First-principles data

crystal  space group  system  method  remark  result  experiment
SrBeSbH  P3m1  -  r2SCAN+rVV10  -  ΔE$_f$ -0.75 eV atom⁻¹  -
KNaBi2Ti4O12  Amm2  -  r2SCAN meta-GGA  -  V/N 12.6 Å³ per atom  -
Ti$_3$W$_{13}$  Pm-3m  (100) surface plane  r2SCAN meta-GGA  -  surface energy γ 3.82 J/m²  -
CaHf$_4$N$_5$  I4/m  -  r2SCAN meta-GGA  -  V/N 11.9 Å³ per atom  -
Ir$_4$Al$_{13}$  C2/m  (20-1) surface plane  r2SCAN meta-GGA  perhaps lowered by a distortion  surface energy γ 1.34 J/m²  -
alpha′-Ga$_2$S$_3$  Cc  -  HSE06 hybrid DFT  -  computed band-gap energy 3.12 eV  band gap 3.2 eV
YMgRhIn$_3$  Pmma  (001) surface plane  r2SCAN meta-GGA  on the Rh side of (001), C next to Y, H to Rh and Y  E$_a$(CH$_4$(g) dissociative adsorption, r2SCAN) 1.438 eV; E$_{TS}$(CH$_4$ dissociation, r²SCAN) 1.44 eV  -
Sc$_5$Te$_2$  Cmcm  (010) surface plane  r2SCAN meta-GGA  -  r2SCAN molecular adsorption energy of NH$_3$ -0.93 eV  -
CuPdS$_2$  Pmna  -  r2SCAN meta-GGA  -  bulk modulus K 95 GPa  -
NiV$_2$S$_4$  P-3m1  -  r2SCAN+U+rVV10  -  ρ 4.20 g/cm^3; DOS at E$_F$ 0.15 per eV per atom  -
Gd$_2$Co$_2$GaC  Immm  -  r2SCAN meta-GGA  the magnetic order is undecided  total magnetic moment per atom 0.00 μB per atom  -
K$_2$Zn$_3$SnP$_4$  Cm  -  r2SCAN+rVV10  -  total magnetic moment per atom 0.00 μB per atom  -
AgFeMo2O8  C2/c  -  r2SCAN+rVV10  -  ΔE$_f$ -1.78 eV atom⁻¹  -
Zn2SiSe4  I-42m  -  G0W0 with spin-orbit coupling  -  computed band-gap energy 3.61 eV  -
HfTi2N3  C2/m  -  r2SCAN meta-GGA  -  ρ 8.50 g/cm^3; decomposition energy (negative if stable) 26 meV per atom; cohesive energy 6.92 eV atom⁻¹; DOS at E$_F$ 0.36 per eV per atom  -
Mg7FeVMo15O56  P1  face: (0 1 0)  r2SCAN+U  -  Gibbs free energy of OH adsorption 2.47 eV  -
Mo$_3$N$_2$  R-3m  (10-11) surface plane  GGA-PBEsol  -  surface energy γ 2.78 J/m²  -
BaTeO$_3$  P2$_1$/m  -  HSE06 hybrid DFT  -  ε(0) 15.9  BaTeO3 (phase not stated): static permittivity 10 (ceramic, microwave frequency)
ZrVW  Imma  (031) surface plane  r2SCAN meta-GGA  -  surface energy γ 2.61 J/m²  -
La$_2$Pd$_4$GaGe$_3$  P4mm  (001) surface plane  the study of a molecule's splitting in DFT (r2SCAN, on a path from the gas that only a learned potential relaxed)  on the La side of (001)  E$_a$(H$_2$S(g) dissociative adsorption, r2SCAN) 0.00 eV  -
Li2PbO3  C2/c  -  r2SCAN meta-GGA  -  bulk modulus K 84 GPa  -
LaZn2PN4  I-42m  -  r2SCAN meta-GGA  -  ρ 6.20 g/cm^3; decomposition energy (negative if stable) -64 meV per atom; cohesive energy 4.55 eV atom⁻¹  -
Mg$_3$In$_2$Se$_6$  R-3m  -  r2SCANh  -  computed minimum direct energy gap 1.71 eV; ρ 4.68 g/cm^3; decomposition energy (negative if stable) 16 meV per atom  -
AgInSeS  I2$_1$2$_1$2$_1$  -  r2SCAN+rVV10  -  total magnetic moment per atom 0.00 μB per atom  -
La$_{16}$Pd$_{15}$AuSb$_{32}$  I-42m  -  r2SCAN+rVV10  -  total magnetic moment per atom 0.00 μB per atom  -
Na3As-type Na$_3$Sb  -  -  HSE06 hybrid DFT  -  computed band-gap energy 1.05 eV  band gap 1.1 eV (hexagonal, n-type photocathode)
Ag2HgSnTe2S2  P1  -  r2SCAN+rVV10  -  total magnetic moment per atom 0.00 μB per atom  -
La$_3$Ni$_2$Ga$_3$  C2/m  -  r2SCAN meta-GGA  -  V/N 22.3 Å³ per atom  -
WC-type NbN  P-6m2  -  r2SCAN meta-GGA  -  bulk modulus K 332 GPa  NbN (hexagonal epsilon-NbN, P63/mmc): bulk modulus 373.3 GPa (ceramic, 300 K, ultrasonic interferometry)
BaFeF$_4$  Cmc2$_1$  start: r²SCAN  G0W0 from r2SCAN  -  E$_g$ (G0W0/r2SCAN) 5.23 eV; smallest same-spin direct gap from G0W0 on top of r²SCAN 5.24 eV; energy separation between spin-up and spin-down conduction band edges from one-shot GW on r2SCAN 0.00 eV; spin splitting ΔE$_{VBM}$ (G₀W₀/r²SCAN) 0.00 eV  -
Sr$_3$La$_4$O$_9$  Cc  -  HSE06 hybrid DFT  -  computed minimum direct energy gap 5.36 eV; ρ 6.14 g/cm^3; decomposition energy (negative if stable) 59 meV per atom  -
Rb$_2$MnO$_4$  Pnma  (101) surface plane  r2SCAN meta-GGA  -  E$_{vac}$ − E$_F$ 3.99 eV  -